Crystal & Symmetry & System & Method & Remark & Result & measured \\
\hline
B$_{2}$AsSb & R3m & V$_{As}^{0}$, 28-atom host supercell & DFT (PBE) & - & computed largest gap near E$_{F}$ 0.295 eV; computed HOMO-LUMO energy gap ΔE$_{HL}$ 0.000 eV & - \\
GaAl4Sb5 & Cm & Te substituting for Sb (next to 4 Al), 1 in 15 & DFT-LDA & - & computed largest gap near E$_{F}$ 0.838 eV; computed HOMO-LUMO energy gap ΔE$_{HL}$ 0.000 eV & Al0.8Ga0.2Sb (alloy, F-43m): band gap = 1.49 eV (300 K, cast ingot, p-type 8.6e17 to 2.8e18 cm-3, optical) \\
Ge$_{2}$SeTe & P3m1 & - & AM05 & - & computed largest gap near E$_{F}$ 0.332 eV; computed HOMO-LUMO energy gap ΔE$_{HL}$ 0.332 eV & - \\
Zr$_{3}$HfO$_{8}$ & Pmm2 & Nb$_{Zr}$ (site 2 of 2), 1 in every 12 substituted & DFT (PBE) & - & computed largest gap near E$_{F}$ 3.427 eV; computed HOMO-LUMO energy gap ΔE$_{HL}$ 0.273 eV & - \\
ZnSiO3 & R32 & Al substituting for Si, 25% Al & mBJ & - & computed largest gap near E$_{F}$ 5.161 eV; computed HOMO-LUMO energy gap ΔE$_{HL}$ 0.000 eV & - \\
Li2HfMoO6 & R3 & - & DFT (r2SCAN) & - & computed largest gap near E$_{F}$ 2.868 eV; computed HOMO-LUMO energy gap ΔE$_{HL}$ 2.868 eV & - \\
Ga$_{3}$InO$_{6}$ & R3 & - & HSE06@PBE & - & computed largest gap near E$_{F}$ 3.763 eV; computed HOMO-LUMO energy gap ΔE$_{HL}$ 3.763 eV & (In0.25Ga0.75)2O3 (alloy): band gap = 4.55 eV (PLD film) \\
Al$_{4}$GaInN$_{6}$ & P3m1 & Mg$_{Al}$ (site 3 of 4), 1 in every 16 substituted & DFT (PBE) & - & computed largest gap near E$_{F}$ 1.641 eV; computed HOMO-LUMO energy gap ΔE$_{HL}$ 0.000 eV & - \\
TiSe$_{2}$O$_{6}$ & P2$_{1}$/c & - & PBE0 & - & computed largest gap near E$_{F}$ 4.698 eV; computed HOMO-LUMO energy gap ΔE$_{HL}$ 4.698 eV & - \\
alpha-PbO2-type zinc fluoride & - & V$_{Zn}^{0}$, 24-atom host supercell & B3LYP & - & computed largest gap near E$_{F}$ 5.465 eV; computed HOMO-LUMO energy gap ΔE$_{HL}$ 0.000 eV; net μ$_{spin}$ per cell 2 Bohr magnetons; maximum local spin moment 0.164 Bohr magnetons & undoped ZnF2 (P42/mnm): band gap = 7.0 eV \\
21R-SiC & R3m & Ga substituting for Si (site 2 of 7), 14.3% Ga & DFT (PBEsol) & - & computed largest gap near E$_{F}$ 0.649 eV; computed HOMO-LUMO energy gap ΔE$_{HL}$ 0.000 eV & undoped SiC (21R, R3m): band gap = 2.86 eV (exciton energy gap, at 4.2 or 6 K) \\
beta-yttrium disilicate & C2/m & Al$_{Si}$, 25% Al-doped & DFT (PBEsol) & - & computed largest gap near E$_{F}$ 4.742 eV; computed HOMO-LUMO energy gap ΔE$_{HL}$ 0.000 eV & - \\
copper selenophosphate & Pmn2$_{1}$ & V$_{Se}^{0}$ (site 3 of 3), 32-atom host supercell & DFT (PBE) & - & computed largest gap near E$_{F}$ 0.234 eV; computed HOMO-LUMO energy gap ΔE$_{HL}$ 0.234 eV & undoped Cu3PSe4 (Pmn21): band gap = 1.35 eV (optical band gap) \\
Sc2PCl2I & - & Se substituting for I in a sheet, 1 in 4 & DFT (PBEsol) & - & computed largest gap near E$_{F}$ 0.602 eV; computed HOMO-LUMO energy gap ΔE$_{HL}$ 0.000 eV & - \\
Mg7ZnO8 & Cmmm & neutral Mg vacancy (site 3 of 3), 32-atom cell & DFT-LDA & doubtful: the moment doesn't fit the electron count, so bands are partly filled on this k-mesh & computed largest gap near E$_{F}$ 4.102 eV; computed HOMO-LUMO energy gap ΔE$_{HL}$ 0.000 eV & - \\
LiF2H & R-3m & Na substituting for Li, 1 in 16 & DFT (PBE) & - & computed largest gap near E$_{F}$ 7.906 eV; computed HOMO-LUMO energy gap ΔE$_{HL}$ 7.906 eV & - \\